First-principles data

- cubic Fe₂CoNi (space group Fm3̄m): SevenNet-l3i5 (machine-learned potential) shear modulus (Hill average) 51.08 GPa, Young's modulus (Hill average) 141.9 GPa, elastic constant C11 214.2 GPa, elastic constant C12 212.0 GPa, elastic constant C44 165.1 GPa, Poisson's ratio (Hill average) 0.389
- tetragonal ordered Sn₀.₂₅Si₀.₇₅ (space group P4̄m2): PET-MAD-S 1.6 (machine-learned potential) shear modulus (Hill average) 41.56 GPa, Young's modulus (Hill average) 104.7 GPa, elastic constant C11 133.1 GPa, elastic constant C12 32.08 GPa, elastic constant C13 51.55 GPa, elastic constant C33 114.2 GPa
- trigonal Cd₃SSeTe (space group P3m1): PBE (remark: doubtful) shear modulus (Hill average) 13.01 GPa, Young's modulus (Hill average) 35.43 GPa, elastic constant C11 63.02 GPa, elastic constant C12 35.80 GPa, elastic constant C13 29.04 GPa, elastic constant C33 70.51 GPa
- tetragonal Ti₂HfCN₂ (space group I4/mmm): PET-OMat-S (machine-learned potential) shear modulus (Hill average) 167.1 GPa, Young's modulus (Hill average) 410.7 GPa, elastic constant C11 457.9 GPa, elastic constant C12 150.2 GPa, elastic constant C13 121.8 GPa, elastic constant C33 575.8 GPa
- orthorhombic ordered Nb₀.₂₅Ta₀.₇₅Si (space group Pmm2): PET-OMAD-S (machine-learned potential) shear modulus (Hill average) 59.36 GPa, Young's modulus (Hill average) 160.3 GPa
- rhombohedral NaBiSSe (space group R3m): PET-OMAD-S+D3(BJ) (machine-learned potential) shear modulus (Hill average) 25.85 GPa, Young's modulus (Hill average) 64.20 GPa, elastic constant C11 84.45 GPa, elastic constant C12 24.03 GPa, elastic constant C13 27.24 GPa, elastic constant C33 53.88 GPa
- cubic KPbCl₃: MACE-MPA-0 (machine-learned potential) shear modulus (Hill average) 8.24 GPa, Young's modulus (Hill average) 21.81 GPa, elastic constant C11 44.47 GPa, elastic constant C12 8.65 GPa, elastic constant C44 4.61 GPa, Poisson's ratio (Hill average) 0.324
- tetragonal ScNbMnCo (space group P4mm): PET-OMat-S (machine-learned potential) shear modulus (Hill average) 59.71 GPa, Young's modulus (Hill average) 157.3 GPa, elastic constant C11 269.5 GPa, elastic constant C12 100.0 GPa, elastic constant C13 76.63 GPa, elastic constant C33 248.2 GPa
- triclinic Ga₁₂P₆As₃BiSb₂ (space group P1): PET-OMat-S+D3(BJ) (machine-learned potential) shear modulus (Hill average) 36.61 GPa, Young's modulus (Hill average) 92.45 GPa, Poisson's ratio (Hill average) 0.263, longitudinal speed of sound in a polycrystal 4.729 km/s, transverse speed of sound in a polycrystal 2.682 km/s, elastic Debye temperature 311.7 K
- RuWO5 (space group Amm2): CHGNet 0.3.0 (machine-learned potential) shear modulus (Hill average) 50.60 GPa, Young's modulus (Hill average) 138.1 GPa, Poisson's ratio (Hill average) 0.364, longitudinal speed of sound in a polycrystal 6.089 km/s, transverse speed of sound in a polycrystal 2.812 km/s, elastic Debye temperature 395.8 K
- K6CdCl8 (space group Fm-3m): PET-MAD-S 1.6 (machine-learned potential) shear modulus (Hill average) 9.96 GPa, Young's modulus (Hill average) 25.25 GPa, elastic constant C11 39.46 GPa, elastic constant C12 7.46 GPa, elastic constant C44 7.18 GPa, Poisson's ratio (Hill average) 0.268
- tetragonal Hg₆ZnS₇ (space group I4̄m2): Stillinger-Weber (force field) shear modulus (Hill average) 22.10 GPa, Young's modulus (Hill average) 60.06 GPa, elastic constant C11 109.8 GPa, elastic constant C12 47.21 GPa, elastic constant C13 57.83 GPa, elastic constant C33 94.26 GPa
- hexagonal LaYRh₆Ga₄ (space group P6/mmm): PET-OMat-S (machine-learned potential) shear modulus (Hill average) 72.67 GPa, Young's modulus (Hill average) 186.1 GPa, elastic constant C11 224.8 GPa, elastic constant C12 78.80 GPa, elastic constant C13 99.12 GPa, elastic constant C33 282.1 GPa
- trigonal ZrNb₅CN₅ (space group P3m1): PET-OMat-S (machine-learned potential) shear modulus (Hill average) 155.0 GPa, Young's modulus (Hill average) 396.2 GPa, elastic constant C11 512.8 GPa, elastic constant C12 198.1 GPa, elastic constant C13 172.3 GPa, elastic constant C33 563.3 GPa
- Cd4ZnHgSe2Te4 (space group P3m1): PET-OMAD-S (machine-learned potential) shear modulus (Hill average) 14.47 GPa, Young's modulus (Hill average) 39.13 GPa, elastic constant C11 67.70 GPa, elastic constant C12 33.81 GPa, elastic constant C13 30.02 GPa, elastic constant C33 74.13 GPa
- Ga3PAsSb (space group P3m1): SevenNet-l3i5 (machine-learned potential) shear modulus (Hill average) 28.49 GPa, Young's modulus (Hill average) 73.79 GPa, elastic constant C11 103.1 GPa, elastic constant C12 43.50 GPa, elastic constant C13 36.36 GPa, elastic constant C33 102.3 GPa
- trigonal Mg₃Sb₂: PBEsol shear modulus (Hill average) 18.95 GPa, Young's modulus (Hill average) 49.91 GPa, elastic constant C11 76.39 GPa, elastic constant C12 39.54 GPa, elastic constant C13 23.98 GPa, elastic constant C33 81.59 GPa; vs measured: shear modulus 15.7 GPa (resonant ultrasound spectroscopy), Young's modulus 41 GPa (approximate value)
- wurtzite GaP (space group P63mc): GFN1-xTB (tight binding) shear modulus (Hill average) 38.69 GPa, Young's modulus (Hill average) 97.82 GPa, elastic constant C11 125.6 GPa, elastic constant C12 46.58 GPa, elastic constant C13 32.86 GPa, elastic constant C33 146.4 GPa; vs measured: GaP (F-43m): Young's modulus 139 GPa (polycrystal, 298 K); GaP (zincblende, F-43m): shear modulus 58 GPa (isotropic polycrystal average)
- orthorhombic GeSi₅ (space group Imm2): LDA shear modulus (Hill average) 64.76 GPa, Young's modulus (Hill average) 157.7 GPa
- tetragonal TiNbB₂ (space group P4/mmm), keeping the TiNbC₂ lattice: PET-MAD-S 1.6 (machine-learned potential) shear modulus (Hill average) 169.8 GPa, Young's modulus (Hill average) 418.4 GPa, elastic constant C11 483.7 GPa, elastic constant C12 200.2 GPa, elastic constant C13 100.3 GPa, elastic constant C33 574.7 GPa
- Zn7Mg (space group P-6m2): PET-OMat-S (machine-learned potential) shear modulus (Hill average) 22.37 GPa, Young's modulus (Hill average) 60.15 GPa, elastic constant C11 88.92 GPa, elastic constant C12 42.82 GPa, elastic constant C13 57.89 GPa, elastic constant C33 88.72 GPa
- BaCa2PAs (space group P4mm): PBE shear modulus (Hill average) 9.28 GPa, Young's modulus (Hill average) 25.07 GPa, elastic constant C11 53.82 GPa, elastic constant C12 9.93 GPa, elastic constant C13 21.09 GPa
- orthorhombic ordered W₀.₇₅Mo₀.₂₅C (space group Amm2): MACE-MPA-0 (machine-learned potential) shear modulus (Hill average) 227.4 GPa, Young's modulus (Hill average) 585.5 GPa
- orthorhombic NbCoCu (space group Imma): PET-OMat-S (machine-learned potential) shear modulus (Hill average) 76.78 GPa, Young's modulus (Hill average) 201.5 GPa
- trigonal SnSi₅C₆ (space group P3m1): MACE-MPA-0 (machine-learned potential) shear modulus (Hill average) 131.2 GPa, Young's modulus (Hill average) 322.0 GPa, elastic constant C11 389.4 GPa, elastic constant C12 116.3 GPa, elastic constant C13 77.35 GPa, elastic constant C33 445.7 GPa
- NaMgAs (space group P4/nmm): PBEsol shear modulus (Hill average) 21.20 GPa, Young's modulus (Hill average) 53.01 GPa, elastic constant C11 79.15 GPa, elastic constant C12 6.80 GPa, elastic constant C13 20.11 GPa
- Nb4Ga3Al (space group Pmmm): MACE-MPA-0 (machine-learned potential) shear modulus (Hill average) 45.75 GPa, Young's modulus (Hill average) 126.1 GPa
- orthorhombic BaSnZr₂O₆ (space group Pmm2): PBEsol shear modulus (Hill average) 65.32 GPa, Young's modulus (Hill average) 168.8 GPa, Poisson's ratio (Hill average) 0.292, longitudinal speed of sound in a polycrystal 6.046 km/s, transverse speed of sound in a polycrystal 3.275 km/s
- β-InSe (space group P6₃/mmc): PBE+D3(BJ) shear modulus (Hill average) 13.82 GPa, Young's modulus (Hill average) 35.31 GPa, energy relative to the P-6m2 structure 1.59 meV/atom
- tetragonal BaSrZr₂O₆ (space group P4/mmm): PBEsol shear modulus (Hill average) 95.21 GPa, Young's modulus (Hill average) 239.2 GPa, elastic constant C11 331.2 GPa, elastic constant C12 80.68 GPa, elastic constant C13 78.68 GPa
- R8 Si (space group R-3): SCC-DFTB (tight binding) shear modulus (Hill average) 61.92 GPa, Young's modulus (Hill average) 154.0 GPa, energy relative to the Cmcm structure 98.11 meV/atom, Poisson's ratio (Hill average) 0.244, Vickers hardness (empirical estimate) 9.350 GPa; vs measured: Si (Fd-3m): shear modulus 66.2 GPa, Poisson's ratio 0.23 (substrate, approximate), Vickers hardness 12 GPa; Si (phase not stated): Young's modulus 166.3 GPa (297 K, constituent phase in melt-infiltrated SiC/SiC composite)
- monoclinic La₂YCu₃O₆ (space group C2/m): MACE-MPA-0+D3(BJ) (machine-learned potential) shear modulus (Hill average) 32.53 GPa, Young's modulus (Hill average) 88.80 GPa, Poisson's ratio (Hill average) 0.365, longitudinal speed of sound in a polycrystal 5.387 km/s, transverse speed of sound in a polycrystal 2.484 km/s, elastic Debye temperature 323.1 K